- RbCuO in I4/mmm, Sr_Rb, 1/12 substitution: r2SCAN+D4 (remark: doubtful) total spin moment per cell 0.333 μB, largest local magnetic moment (spin contribution) 0.007 μB
- AgInHfS3 in Cmcm, (010) facet, 15.0 Å thick: hybrid DFT (HSE06) calculated minimum direct band gap 1.093 eV
- WSi2C3 in Imm2, (010) facet, 9.6 Å thick: HISS WF 5.5 eV
- Cu8In6Sn6BiSb3 in Pm: MACE-MPA-0 (machine-learned potential) energy relative to the composition-weighted average of Cu4In3Sn3Sb2 and Cu4In3Sn3Bi2 in their R3m forms 1.646 meV atom⁻¹
- InAlTe3 in R3m: r2SCAN+D3(BJ) a-axis length 4.123 angstrom, cell length c 29.58 angstrom, ρ 6.001 g/cm^3, mean nearest-neighbor separation 2.821 angstrom, average interlayer distance d 9.859 angstrom
- RbCrSnSe4 in Pm, neutral v_Se (site 1 of 4), 28 atoms per supercell: HISS total spin moment per cell 12 μB, largest local magnetic moment (spin contribution) 3.282 μB
- Hf3Co6B3SiGe2 in Fmm2: DFT (r2SCAN) ρ 10.24 g/cm^3, mean nearest-neighbor separation 2.207 angstrom, a-axis length 5.089 angstrom, unit-cell parameter b 15.27 angstrom, cell length c 9.139 angstrom, average distance d_avg from Si to the 5 nearest atoms 2.219 angstrom
- KInGe2O6 in C2/c: hybrid DFT (HSE06) calculated minimum direct band gap 4.450 eV
- BaPdIn in C2/m: DFT (PBEsol) minimum optical phonon frequency ω_min at the Γ point (imaginary modes negative) 39.99 1/cm
- ThSe in Pm-3m, (110) surface, 10.2 Å film: TASK WF 0.9 eV
- SrTa2O6 in P-31m: DFT (r2SCAN) mean atomic volume 14 Å³ per atom; vs measured: SrTa2O6 (Pnma): volume 13.12 Å³/atom (diffraction)
- Ru2ZnO6 in P4_2/mnm: DFT (LDA) (remark: doubtful: the average over energy may be far from the value at the Fermi level itself, and can even change the other way) DOS within ~0.4 eV of E_F 0.570 states/eV per atom
- K2SrNiN6O12 in Fm-3: DFT (r2SCAN) a-axis length 10.43 angstrom; vs measured: a = 10.506 Å (diffraction)
- Nb5Ir4Zn in P4/mmm: DFT (PBEsol) DOS within ~0.4 eV of E_F 0.793 states/eV per atom
- SnHgS2 in P-1, (001) facet, 9.2 Å thick: HSEsol calculated electronic band gap 0.6 eV
- TiCrAs in P-62m: hybrid DFT (HSE06) DOS within ~0.4 eV of E_F 0.473 states/eV per atom
- Mn2Ni3Ge in R-3m, Ga_Ge, 1/4 substitution: DFT (r2SCAN) a-axis length 4.824 angstrom, cell length c 11.25 angstrom, average of the 6 shortest interatomic distances from the doping site 2.348 angstrom, relative change in volume per atom -0.006 %
- Ag2Zn7 in P-31m, neutral H_i, 27 atoms per supercell: DFT (PBEsol) largest displacement of a host atom 0.158 angstrom
- K3H2F in Immm: r2SCAN+rVV10 calculated minimum direct band gap 4.443 eV
- BaSr3O4 in Cmmm: DFT (r2SCAN) calculated largest spacing between adjacent energy levels near the Fermi level 3.173 eV, calculated HOMO-LUMO gap 3.173 eV
- In2GaN3 in P31m, neutral v_Ga, 36 atoms per supercell: TPSS total spin moment per cell 3 μB, largest local magnetic moment (spin contribution) 0.494 μB
- TiVRuSn in F-43m, (110) facet, 4.4 Å thick: DFT (LDA) magnetic moment 0.7 Bohr magnetons per atom
- TiCoNi2Al4 in P4/mmm, neutral v_Al, 32 atoms per supercell: DFT (r2SCAN) DOS within ~0.4 eV of E_F 0.535 states/eV per atom
- MgZn7O8 in C2, neutral v_Zn (site 2 of 4), 32 atoms per supercell: DFT (r2SCAN) total spin moment per cell 2 μB, largest local magnetic moment (spin contribution) 0.354 μB